{"formula": "HfSi3C2Ge2", "sg": "Cmm2", "xc": "DFT-r2SCAN", "mean atomic volume [Å^3/atom]": 16}
{"formula": "cubic indium nitride", "observed": "InN (P63mc): volume 15.39 Å³/atom (diffraction)", "xc": "DFT-PBE", "mean atomic volume [Å^3/atom]": 16}
{"formula": "CuFe", "sg": "P-6m2", "case": "-2% isotropic strain within the (10-10) plane", "xc": "DFT-r2SCAN", "mean atomic volume [Å^3/atom]": 12}
{"formula": "AgSnF6", "sg": "P-1", "case": "+1.5% isotropic strain within the (001) plane", "observed": "unstrained AgSnF6 (P-1): volume 14.73 Å³/atom (diffraction)", "xc": "DFT-PBEsol", "mean atomic volume [Å^3/atom]": 14}
{"formula": "CaSn2CdO4", "sg": "Pm", "xc": "DFT-PBE", "mean atomic volume [Å^3/atom]": 20}
{"formula": "TaSi5C6", "sg": "P3m1", "case": "-0.8% isotropic strain within the (11-20) plane", "xc": "PET-OMat-S (machine-learned potential)", "mean atomic volume [Å^3/atom]": 11}
{"formula": "CuHFCl", "sg": "R3m", "case": "+1% isotropic strain within the (0001) plane", "xc": "DFT (LDA)", "mean atomic volume [Å^3/atom]": 16}
{"formula": "cubic SrHfO3", "sg": "Pm-3m", "case": "at 9 GPa", "xc": "rSCAN", "mean atomic volume [Å^3/atom]": 13}
{"formula": "NbVWS8", "sg": "Cm", "case": "at p = 2 GPa", "xc": "r²SCAN+D3(BJ)", "mean atomic volume [Å^3/atom]": 25}
{"formula": "Er", "sg": "Fm-3m", "case": "-1.6% uniaxial strain along [001]", "observed": "unstrained Er (P63/mmc): volume 30.50 Å³/atom (43 K, diffraction)", "xc": "DFT-PBEsol", "mean atomic volume [Å^3/atom]": 30}
{"formula": "hafnium ditelluride", "sg": "P-3m1", "xc": "r²SCAN+rVV10", "mean atomic volume [Å^3/atom]": 31}
{"formula": "GdMnSb3", "sg": "Pbcm", "xc": "PBE+U", "mean atomic volume [Å^3/atom]": 24}
{"formula": "MnTiO4", "sg": "Cmmm", "xc": "DFT (LDA)", "mean atomic volume [Å^3/atom]": 9}
{"formula": "Mo", "sg": "Im-3m", "case": "at 20 GPa", "observed": "Mo (Im-3m) at ambient pressure: volume 15.57 Å³/atom (diffraction)", "xc": "PBE+rVV10L", "mean atomic volume [Å^3/atom]": 15}
{"formula": "PdSeS", "sg": "Pca2_1", "case": "-1.5% isotropic strain within the (001) plane", "xc": "rVV10", "mean atomic volume [Å^3/atom]": 21}
{"formula": "Mo3Sb2", "sg": "R-3m", "case": "at p = 9 GPa", "xc": "DFT-PBE", "mean atomic volume [Å^3/atom]": 19}